{"compound": "SnGe2SiO8", "space_group": "C2/m", "system": "uniaxial [001] strain of -1%", "method": "PBEsol", "lattice constant a [Å]": 8.840, "lattice constant b [Å]": 5.879, "lattice constant c [Å]": 4.439, "density [g/cm³]": 6.048, "mean distance to the nearest neighbour [Å]": 1.844, "shortest distance from O to its first shell of neighbours [Å]": 1.776}
{"compound": "InGaO3", "space_group": "R-3", "system": "(0001) plane strained biaxially by +2.4%", "method": "PBEsol", "lattice constant a [Å]": 5.368, "lattice constant c [Å]": 13.83, "density [g/cm³]": 6.714, "mean distance to the nearest neighbour [Å]": 2.014, "shortest distance from Ga to its first shell of neighbours [Å]": 1.984, "longest distance from Ga to its first shell of neighbours [Å]": 2.099}
{"compound": "trigonal Te", "space_group": "P3221", "measured": "a = 4.458, c = 5.927 Å (powder, X-ray diffraction reference card), density = 6.24 g/cm³ (hexagonal-rhombohedral, metallic)", "method": "PBEsol", "lattice constant a [Å]": 4.297, "lattice constant c [Å]": 5.951, "density [g/cm³]": 6.682}
{"compound": "rhombohedral barium titanate", "system": "(0001) plane strained biaxially by -3%", "measured": "unstrained BaTiO3 (P4mm): density = 6012 kg/m³, or 6.012 g/cm³; unstrained BaTiO3 (R3m): a = 5.655, c = 6.953 Å (diffraction)", "method": "PBE", "lattice constant a [Å]": 5.576, "lattice constant c [Å]": 7.163, "density [g/cm³]": 6.023, "mean distance to the nearest neighbour [Å]": 2.061, "shortest distance from O to its first shell of neighbours [Å]": 1.878, "longest distance from O to its first shell of neighbours [Å]": 1.878}
{"compound": "Na4Cr4PAs3", "space_group": "Pmm2", "system": "uniaxial [001] strain of +1.6%", "method": "PBEsol", "lattice constant a [Å]": 4.023, "lattice constant b [Å]": 8.047, "lattice constant c [Å]": 6.883, "density [g/cm³]": 4.141, "mean distance to the nearest neighbour [Å]": 2.600, "shortest distance from Na to its first shell of neighbours [Å]": 3.047}
{"compound": "ruthenium (Ru)", "space_group": "Fm-3m", "measured": "Ru (P63/mmc): density = 12.2 g/cm³ (at STP)", "method": "LDA", "lattice constant a [Å]": 3.748, "density [g/cm³]": 12.75, "mean distance to the nearest neighbour [Å]": 2.651, "shortest distance from Ru to another atom [Å]": 2.651}
{"compound": "LiPt2CrO4", "space_group": "P4/nmm", "method": "PBE+U", "lattice constant a [Å]": 6.912, "lattice constant c [Å]": 4.283}
{"compound": "germanium nitride (Ge3N4)", "space_group": "I-43d", "measured": "Ge3N4 (rhombohedral, R-3): density = 5.25 g/cm³ (pycnometry)", "method": "PBE", "lattice constant a [Å]": 6.874, "density [g/cm³]": 5.602, "mean distance to the nearest neighbour [Å]": 1.864, "shortest distance from Ge to its first shell of neighbours [Å]": 1.864, "longest distance from Ge to its first shell of neighbours [Å]": 1.864}
{"compound": "strontium bromide iodide (SrIBr)", "space_group": "P4/nmm", "system": "pressure: 1.5 GPa", "method": "PBE", "lattice constant a [Å]": 5.408, "lattice constant c [Å]": 7.605, "density [g/cm³]": 4.396, "mean distance to the nearest neighbour [Å]": 3.280, "shortest distance from I to its first shell of neighbours [Å]": 3.391, "longest distance from I to its first shell of neighbours [Å]": 3.824}
{"compound": "LaFe2P2", "space_group": "I4/mmm", "system": "(001) plane strained biaxially by -0.8%", "measured": "unstrained LaFe2P2 (I4/mmm): a = 3.838, c = 11.006 Å (295 K)", "method": "PBE", "lattice constant a [Å]": 3.786, "lattice constant c [Å]": 11.04, "density [g/cm³]": 6.558, "mean distance to the nearest neighbour [Å]": 2.385, "shortest distance from La to its first shell of neighbours [Å]": 3.145, "longest distance from La to its first shell of neighbours [Å]": 3.347}
{"compound": "Li8VO6", "space_group": "R-3", "system": "-1% biaxial strain in the (0001) plane", "method": "PBE", "lattice constant a [Å]": 5.314, "lattice constant c [Å]": 15.07, "density [g/cm³]": 2.737, "mean distance to the nearest neighbour [Å]": 1.915, "shortest distance from Li to its first shell of neighbours [Å]": 1.875, "longest distance from Li to its first shell of neighbours [Å]": 2.487}
{"compound": "Al2B2N3As", "space_group": "Pmm2", "method": "rVV10", "lattice constant a [Å]": 3.038, "lattice constant b [Å]": 7.085, "lattice constant c [Å]": 5.334, "density [g/cm³]": 2.784, "mean distance to the nearest neighbour [Å]": 1.698, "shortest distance from As to its first shell of neighbours [Å]": 1.924}
{"compound": "NaLi2CuTiSe4", "space_group": "P-42m", "system": "pressure: 4 GPa", "method": "PBE", "lattice constant a [Å]": 6.026, "lattice constant c [Å]": 5.571, "density [g/cm³]": 3.810, "mean distance to the nearest neighbour [Å]": 2.450, "shortest distance from Li to its first shell of neighbours [Å]": 2.522, "longest distance from Li to its first shell of neighbours [Å]": 2.522}
{"compound": "SnNiPF", "space_group": "P4/mmm", "method": "PBE", "lattice constant a [Å]": 3.935, "lattice constant c [Å]": 4.489, "density [g/cm³]": 5.432, "mean distance to the nearest neighbour [Å]": 2.244, "shortest distance from Sn to its first shell of neighbours [Å]": 2.244, "longest distance from Sn to its first shell of neighbours [Å]": 2.244}
{"compound": "epsilon-bismuth oxide", "measured": "a = 4.955, b = 12.73, c = 5.585 Å (293 K, diffraction, on the paper's own axes)", "method": "PBEsol", "remark": "doubtful", "lattice constant a [Å]": 4.975}
{"compound": "Na2ZnHfO4", "space_group": "C2/m", "method": "PBEsol", "lattice constant a [Å]": 10.91, "lattice constant b [Å]": 3.138, "lattice constant c [Å]": 5.444, "density [g/cm³]": 6.376, "mean distance to the nearest neighbour [Å]": 2.171, "β of the conventional cell [°]": 98.75}